Sc6S2OSe6 (Imm2) by HSE06 => V/N 32.1 A^3/atom
Al₆NiIrCu₄ (P4mm, no. 99) by GGA-PBEsol => V/N 12.8 A^3/atom
MoW₃S₈ (Imm2, no. 44) by r2SCAN+D3(BJ) => V/N 17.9 A^3/atom
MnMoO4 (P4/nbm) by r²SCAN (remark: not the ground state) => V/N 11.1 A^3/atom [observed: MnMoO4 (C2/m): volume 14.23 Å³/atom (diffraction)]
ZnLi₂GeSe₄ (Pmn2₁, no. 31) by r²SCAN => V/N 23.3 A^3/atom [observed: ZnLi2GeSe4 (Pc): volume 23.15 Å³/atom (296 K, diffraction)]
ZnHgMg₂S₄ (I-42m, no. 121) by GGA-PBEsol => V/N 22.3 A^3/atom
SnNi₂Pd₂Ge (C2/m, no. 12) by GGA-PBEsol => V/N 14.5 A^3/atom
LiK₂Sb (Cmcm, no. 63) by GGA-PBEsol => V/N 34.5 A^3/atom